DFT results

Q: What does PBE0 give for lithium gallium sulfide (LiGaS$_{2}$) (space group P-4m2, no. 115)?
A: The computed bandgap is 4.1 eV.
As measured, LiGaS2 (orthorhombic Pna21) has a band gap of 4.15 eV (single crystal, optical absorption).

Q: What does PBEsol give for Cr3Si (space group Fm-3m) (+0.8% uniaxial strain along [001])?
A: The total magnetic moment per atom is 0.2 μ_B/atom.

Q: What does PBEsol give for barium sodium gold oxide (Ba$_{2}$NaAuO$_{4}$) (space group P4/mmm, no. 123) (remark: without LO-TO splitting)?
A: The highest Γ-point phonon frequency is 605 1/cm.

Task: estimate the rSCAN result for bismuth sulfide (Bi$_{2}$S$_{3}$) (space group R-3c, no. 167) (+1.6% uniaxial strain along [0001], other dimensions held).
Answer: computed direct band gap 1.520 eV
When Bi2S3 (Pnma) is measured, the smallest direct gap is 1.7 eV (electrodeposited film).

Q: What does PET-OMat-S+D3(BJ) (machine-learned potential) give for Al$_{3}$BN$_{2}$P$_{2}$ (space group P-4m2, no. 115) (+1.6% biaxial strain in the (001) plane) (remark: without LO-TO splitting)?
A: The highest Γ-point phonon frequency is 705 1/cm.

Task: estimate the PET-MAD-S 1.6 (machine-learned potential) result for Ni2PdS4 (space group Cmmm) (at 12 GPa).
Answer: atomic volume 14 A^3/atom

Q: What does PBEsol give for In$_{2}$AlGaSbAs$_{3}$ (space group Cm, no. 8)?
A: The atomic volume is 27 A^3/atom.

Task: estimate the SG4 result for BiSbO4 (space group I41/a) (remark: doubtful: the cell is unstable against strain in DFT).
Answer: elastic modulus C$_{11}$ 177.4 GPa, elastic modulus C$_{12}$ 166.4 GPa, elastic modulus C$_{13}$ 76.07 GPa, elastic modulus C$_{33}$ 161.6 GPa and elastic modulus C$_{44}$ 18.20 GPa

Q: What does vdW-DF2 give for lanthanum platinum arsenide (LaPtAs) (space group P-6m2, no. 187)?
A: The Debye temperature from elastic constants is 188.8 K.

Q: What does HSE06 give for Cs$_{2}$TeBr$_{3}$Cl$_{3}$ (space group Cm, no. 8) (remark: without LO-TO splitting)?
A: The highest Γ-point phonon frequency is 262 1/cm.

Q: What does PBEsol give for ZrGeO4 (space group I41/a) (at 15 GPa)?
A: The elastic modulus C$_{33}$ is 430.0 GPa, the elastic modulus C$_{44}$ is 88.63 GPa, the ν$_{VRH}$ is 0.343, the polycrystalline P-wave velocity is 8.103 km s⁻¹, the isotropic aggregate V$_{S}$ is 3.963 km s⁻¹ and the Debye temperature from elastic constants is 619.2 K.

Q: What does rVV10 give for Br$_{3}$F (space group Cmc2$_{1}$, no. 36)?
A: The computed bandgap is 1.1 eV.